{"formula": "Hf3ZrTi4As4", "sg": "Amm2", "xc": "LDA", "electronic density of states near the Fermi level (within about 0.4 eV) [states/eV per atom]": 0.578}
{"formula": "full-Heusler HfNi2Sn", "case": "niobium incorporated on the hafnium sublattice (Nb_Hf), 1 in every 8 substituted", "xc": "r2SCAN+SOC", "electronic density of states near the Fermi level (within about 0.4 eV) [states/eV per atom]": 0.480}
{"formula": "monoclinic Sr2Pd3AuSnGe3", "sg": "Cm", "xc": "r2SCAN", "electronic density of states near the Fermi level (within about 0.4 eV) [states/eV per atom]": 0.448, "mixing energy relative to Sr2Pd4SnGe3 and Sr2Au4SnGe3 in the P-4m2 structure [meV per atom]": -0.780}
{"formula": "tetragonal PdGaAl", "sg": "I4mm", "case": "tin incorporated on the gallium sublattice (Sn_Ga), 1 in every 9 substituted", "xc": "HSE06", "electronic density of states near the Fermi level (within about 0.4 eV) [states/eV per atom]": 0.190}
{"formula": "SnGeSi4", "sg": "P3m1", "case": "neutral Si vacancy (site 7 of 8), 36-atom cell", "xc": "LDA", "electronic density of states near the Fermi level (within about 0.4 eV) [states/eV per atom]": 0.166}
{"formula": "BaMg2AgIn", "sg": "I4mm", "case": "neutral In vacancy, 45-atom cell", "xc": "r2SCAN", "electronic density of states near the Fermi level (within about 0.4 eV) [states/eV per atom]": 0.644}
{"formula": "tetragonal HfGa2Al3", "sg": "P-4m2", "xc": "rev-vdW-DF2", "electronic density of states near the Fermi level (within about 0.4 eV) [states/eV per atom]": 0.378}
{"formula": "Ti3NiS6", "sg": "P-31c", "xc": "HSE06", "electronic density of states near the Fermi level (within about 0.4 eV) [states/eV per atom]": 0.289}
{"formula": "Nb2W2S5Se3", "sg": "Pm", "xc": "r2SCAN+D3(BJ)", "electronic density of states near the Fermi level (within about 0.4 eV) [states/eV per atom]": 0.473}
{"formula": "tetragonal SrCa2Pd2", "sg": "P4/mbm", "case": "neutral missing calcium atom (V_Ca), 30-atom supercell", "xc": "r2SCAN+D3(BJ)", "electronic density of states near the Fermi level (within about 0.4 eV) [states/eV per atom]": 0.437}
{"formula": "MnPt5P", "sg": "P4/mmm", "experimental value": "ordered moment 3.051 μB (for Mn, 9 K, powder neutron diffraction)", "xc": "HSE06", "electronic density of states near the Fermi level (within about 0.4 eV) [states/eV per atom]": 0.317, "spin polarization ratio near the Fermi energy [%]": 13.21, "maximum local spin moment [μB]": 4.458}
{"formula": "hexagonal Nb2RhAl3", "sg": "P6_3/mmc", "xc": "LDA", "remark": "doubtful: the average over energy may be far from the value at the Fermi level itself, and can even change the other way", "electronic density of states near the Fermi level (within about 0.4 eV) [states/eV per atom]": 0.550}
{"formula": "tetragonal ordered SrPd2P1.5Sb0.5", "sg": "P-4m2", "case": "neutral native antimony interstitial (Sb_i), 30-atom supercell", "xc": "r2SCAN", "electronic density of states near the Fermi level (within about 0.4 eV) [states/eV per atom]": 0.342}
{"formula": "linzhiite (FeSi2)", "xc": "HSE06", "electronic density of states near the Fermi level (within about 0.4 eV) [states/eV per atom]": 0.272}
{"formula": "monoclinic NiAg8In5", "sg": "Pm", "case": "neutral nickel on the silver site (Ni_Ag) (site 7 of 8), 28-atom supercell", "xc": "r2SCAN", "electronic density of states near the Fermi level (within about 0.4 eV) [states/eV per atom]": 0.373}
{"formula": "Ta5VCN5", "sg": "P3m1", "case": "neutral V vacancy, 48-atom cell", "xc": "HSE06", "electronic density of states near the Fermi level (within about 0.4 eV) [states/eV per atom]": 0.224, "spin polarization ratio near the Fermi energy [%]": 9.14, "cell spin magnetic moment [μB]": 1.463, "maximum local spin moment [μB]": 0.790}
{"formula": "trigonal LaScNi2Ga2", "sg": "P-3m1", "case": "neutral gallium on the scandium site (Ga_Sc), 24-atom supercell", "xc": "HSE06", "electronic density of states near the Fermi level (within about 0.4 eV) [states/eV per atom]": 0.501}
{"formula": "Ca2Ir3O8", "sg": "R-3m", "case": "neutral Ir vacancy, 26-atom cell", "xc": "optB88-vdW", "electronic density of states near the Fermi level (within about 0.4 eV) [states/eV per atom]": 0.665}
{"formula": "hexagonal MgNi", "sg": "P6_3/mmc", "case": "neutral magnesium on the nickel site (Mg_Ni), 36-atom supercell", "xc": "HISS", "electronic density of states near the Fermi level (within about 0.4 eV) [states/eV per atom]": 0.383}
{"formula": "tetragonal CeFe2P2", "sg": "I4/mmm", "case": "lithium incorporated on the cerium sublattice (Li_Ce), 1 in every 5 substituted", "xc": "r2SCAN", "electronic density of states near the Fermi level (within about 0.4 eV) [states/eV per atom]": 1.026}
{"formula": "V4Cr", "sg": "R-3m", "case": "neutral V vacancy (14-fold site), 35-atom cell", "xc": "r2SCAN+rVV10", "electronic density of states near the Fermi level (within about 0.4 eV) [states/eV per atom]": 1.298}
{"formula": "cubic VMo3", "sg": "Fm-3m", "case": "niobium incorporated on the vanadium sublattice (Nb_V), 1 in every 8 substituted", "xc": "r2SCAN", "electronic density of states near the Fermi level (within about 0.4 eV) [states/eV per atom]": 0.517}
{"formula": "hexagonal IrGa2", "sg": "P-62m", "case": "neutral missing gallium atom (V_Ga) (12-fold site), 27-atom supercell", "xc": "r2SCAN", "electronic density of states near the Fermi level (within about 0.4 eV) [states/eV per atom]": 0.307}
{"formula": "tetragonal Cr2FeGaN", "sg": "P4/mmm", "case": "neutral gallium on the chromium site (Ga_Cr), 30-atom supercell", "xc": "r2SCAN+rVV10", "remark": "doubtful: the cells may differ in a second way, such as a distortion that only some of them made, so their differences needn't come from the stated change", "electronic density of states near the Fermi level (within about 0.4 eV) [states/eV per atom]": 0.675, "spin polarization ratio near the Fermi energy [%]": 12.35}